DFT results

hexagonal NbSi₂, point defect As_Si, doped with 16.7% arsenic
functional: PBE
lattice constant a: 4.844 Å
lattice constant c: 6.644 Å
mean distance from the doped site to its 14 nearest neighbours: 2.894 Å
change in volume per atom: 1.847 %

scheelite-type CaMoO₄, point defect N_O, doped with 6.25% nitrogen
functional: PBE
lattice constant a: 5.296 Å
lattice constant c: 11.62 Å
mean distance from the doped site to its nearest neighbour: 1.838 Å
change in volume per atom: 0.674 %

Na2TaNbO6 (C2)
functional: r2SCAN
lattice constant a: 5.163 Å
lattice constant b: 9.658 Å
lattice constant c: 5.514 Å

Mg14ZnGa (Amm2), Au substituting for Mg (site 7 of 7), 1 in 28
functional: PBE
lattice constant a: 10.03 Å
lattice constant b: 6.324 Å
lattice constant c: 10.81 Å
mean distance from the doped site to its 12 nearest neighbours: 3.054 Å
change in volume per atom: -1.898 %

Fe₃Co₅Pt₂ (P4/mmm, #123), point defect Ni_Co (8-fold site), substitution level 1/20
functional: PBE
lattice constant a: 2.798 Å
lattice constant c: 15.72 Å
mean distance from the doped site to its 8 nearest neighbours: 2.470 Å
change in volume per atom: 0.071 %

cubic Ba₂YTaO₆
functional: PBE
lattice constant a: 8.516 Å
density: 6.888 g/cm³
mean distance to the nearest neighbour: 2.236 Å
shortest distance between two atoms: 2.013 Å
measured: a = 8.423 Å (powder, X-ray diffraction)

SiO2 (P6322), Ge substituting for Si, 1 in 12
functional: PBEsol
lattice constant a: 5.061 Å
lattice constant c: 8.644 Å
mean distance from the doped site to its 4 nearest neighbours: 1.732 Å
change in volume per atom: 0.543 %

ordered Ga₀.₅Al₀.₅P (P-4m2, #115)
functional: PBEsol
lattice constant a: 3.859 Å
lattice constant c: 5.452 Å

SrZrB4C4 (P4/m), Ba substituting for Sr, 1 in 4
functional: PBEsol
lattice constant a: 5.359 Å
lattice constant c: 3.544 Å
mean distance from the doped site to its 16 nearest neighbours: 2.784 Å
change in volume per atom: 1.829 %

InAl₅N₆ (Cm, #8), point defect O_N (site 1 of 6), substitution level 1/18
functional: r2SCAN
lattice constant a: 11.72 Å
lattice constant b: 3.168 Å
lattice constant c: 7.551 Å
mean distance from the doped site to its 4 nearest neighbours: 2.025 Å
change in volume per atom: 1.017 %

TiN (I4/mmm, #139), -0.75% biaxial strain in the (001) plane
functional: PBEsol
lattice constant a: 2.951 Å
lattice constant c: 4.218 Å

ordered Zr₀.₇₅Ti₀.₂₅N (R-3m, #166), point defect Sc_Zr (site 2 of 2), substitution level 1/12
functional: PBE
lattice constant a: 3.195 Å
lattice constant c: 31.16 Å
mean distance from the doped site to its 6 nearest neighbours: 2.260 Å
change in volume per atom: -0.395 %

SmPtSi₃ (I4mm, #107)
functional: PBE
lattice constant a: 4.305 Å
lattice constant c: 9.732 Å
density: 7.914 g/cm³
mean distance to the nearest neighbour: 2.560 Å
shortest distance between two atoms: 2.405 Å

PtPdSi (F-43m), Al substituting for Si, 1 in 8
functional: PBE
lattice constant a: 5.742 Å
mean distance from the doped site to its 8 nearest neighbours: 2.527 Å
change in volume per atom: 0.423 %

TlGaSeTe (R3m, #160), point defect Br_Te, substitution level 1/7
functional: r²SCAN+D3(BJ)
lattice constant a: 4.096 Å
mean distance from the doped site to its 3 nearest neighbours: 2.695 Å
change in volume per atom: 0.304 %

MoWS₂Te₂, atomically thin sheet
functional: r2SCAN
lattice constant a: 3.367 Å
mean distance to the nearest neighbour: 2.518 Å
height between the outermost atoms: 3.361 Å
mean distance from W to its 6 nearest neighbours: 2.571 Å
mean distance from Mo to its 6 nearest neighbours: 2.574 Å

In₂GaPAs₂ (Cm, #8)
functional: PBEsol
lattice constant a: 13.74 Å
lattice constant b: 4.151 Å
lattice constant c: 5.879 Å

Zn4GeSiO8 (P3m1), F substituting for O (site 3 of 4), 1 in 16
functional: PBEsol
lattice constant a: 6.031 Å
lattice constant c: 5.031 Å
mean distance from the doped site to its nearest neighbour: 1.674 Å
change in volume per atom: 3.439 %

ordered Ta₀.₅Nb₀.₅C (R-3m, #166)
functional: PBEsol
lattice constant a: 3.143 Å
lattice constant c: 15.40 Å
density: 11.26 g/cm³
mean distance to the nearest neighbour: 2.217 Å
shortest distance between two atoms: 2.212 Å

NbWMo₂S₈ (P1, #1), point defect Bi_S (site 6 of 8), substitution level 1/16
functional: PBE+D3(BJ)
lattice constant a: 3.185 Å
lattice constant b: 5.490 Å
lattice constant c: 12.89 Å
mean distance from the doped site to its 3 nearest neighbours: 2.938 Å
change in volume per atom: 3.707 %

half-Heusler YNiSb
functional: r2SCAN
lattice constant a: 6.331 Å
density: 7.052 g/cm³
mean distance to the nearest neighbour: 2.741 Å
mean distance from Y to its 4 nearest neighbours: 2.741 Å
measured: a = 6.312 Å (diffraction)

In2Ga6As5N3 (Pm)
functional: r2SCAN
lattice constant a: 6.274 Å
lattice constant b: 3.726 Å
lattice constant c: 12.96 Å
density: 5.836 g/cm³
mean distance to the nearest neighbour: 2.158 Å
β of the conventional cell: 90.16 °

AlCu₂GaO₄ (P-3m1, #164), point defect Hg_Ga, substitution level 1/4
functional: PBEsol
lattice constant a: 2.973 Å
lattice constant c: 11.40 Å
mean distance from the doped site to its 6 nearest neighbours: 2.206 Å
change in volume per atom: 4.597 %

WMo₃S₆Se₂ (Pmm2, #25)
functional: r²SCAN+D3(BJ)
lattice constant a: 3.201 Å
lattice constant b: 12.55 Å
lattice constant c: 5.542 Å